Simulation summary

We ran r2SCAN on LaPd2Al2 (space group P4/nmm) and found that its V/N is 19.7 Å^3/atom.
When BaMnCO3F2 (P63/m) is measured, the volume is 12.95 Å³/atom (diffraction). When BaMnCO₃F₂ (space group P6₃/m) is calculated with r2SCAN+U, the V/N is 12.9 Å^3/atom.
When PbSb2O6 (P-31m) is measured, the volume is 14.49 Å³/atom (diffraction). We ran HSE06 on rosiaite-type lead metaantimonate and found that its V/N is 14.8 Å^3/atom.
In experiments on Tm2NiAs2 (P63/mmc), the volume is 19.85 Å³/atom (diffraction). We ran r2SCAN on the thulium nickel arsenide Tm₂NiAs₂ (space group P6₃/mmc) and found that its V/N is 19.7 Å^3/atom.
When the copper beryllium gallium selenide CuBe₂GaSe₄ (space group I-4) is calculated with r2SCAN+rVV10, the V/N is 19.1 Å^3/atom.
As measured, Mg2SiO4 (Pnma) has a volume of 10.37 Å³/atom (298 K, diffraction). We ran HSE06 on forsterite (dimagnesium silicate) and found that its V/N is 10.3 Å^3/atom.
We ran r2SCAN on CrB-type YGe (space group Cmcm) and found that its V/N is 22.7 Å^3/atom.
When the lanthanum silver nitride La₂AgN (space group Cmcm) is calculated with r2SCAN, the V/N is 22.8 Å^3/atom.
We ran r2SCAN on the niobium copper gallium carbide Nb₃₆CuGa₁₇C₁₈ (space group P-6m2) and found that its V/N is 14.4 Å^3/atom.
In experiments on Co2SiO4 (Pnma), the volume is 10.51 Å³/atom (55 K, diffraction). We ran r2SCAN on Co2SiO4 (space group Fd-3m) and found that its V/N is 9.6 Å^3/atom.
We ran r2SCAN on FeNi15Sb4 (space group P21/m) and found that its V/N is 12.2 Å^3/atom.
When the zinc manganese oxide Zn₂Mn₃O₈ (space group P4₃32) is calculated with r2SCAN+U, the V/N is 10.5 Å^3/atom.
We ran HSE06 on HgAg₂SiSe₃S (space group Cm) and found that its V/N is 25.1 Å^3/atom.
We ran r2SCAN on La₂Al₇ intermetallic (space group P-3m1) and found that its V/N is 21.2 Å^3/atom.
We ran r2SCAN on the hafnium cobalt aluminum carbide Hf₃CoAl₂C (space group Fd-3m) and found that its V/N is 15.2 Å^3/atom.
We ran r2SCAN on Fe₂Ni intermetallic (space group Cmcm) and found that its V/N is 11.6 Å^3/atom.
We ran r2SCAN on MnCo₇Pd₂₄ intermetallic (space group Pm-3m) and found that its V/N is 14.3 Å^3/atom.
We ran r2SCAN on Ho₅Ni₂Bi intermetallic (space group I4/mcm) and found that its V/N is 24.2 Å^3/atom.
We ran r2SCAN on Y₆Ni₂Pt intermetallic (space group Immm) and found that its V/N is 24.0 Å^3/atom.
When HfVO4 (space group P2/c) is calculated with r2SCAN+U, the V/N is 10.3 Å^3/atom.
We ran r2SCAN on the tantalum silicide TaSi (space group P4/nmm) and found that its V/N is 15.6 Å^3/atom.
When CaZn2Ge2 (I4/mmm) is measured, the volume is 19.23 Å³/atom (diffraction). When the calcium zinc germanide CaZn₂Ge₂ (space group I4/mmm) is calculated with r2SCAN, the V/N is 19.2 Å^3/atom.
When Al₇BiTe₁₆O₄₄ (space group P1) is calculated with r2SCANh, the V/N is 14.7 Å^3/atom.
When Ag8In8Te15Br (space group C2) is calculated with HSEsol, the V/N is 33.0 Å^3/atom.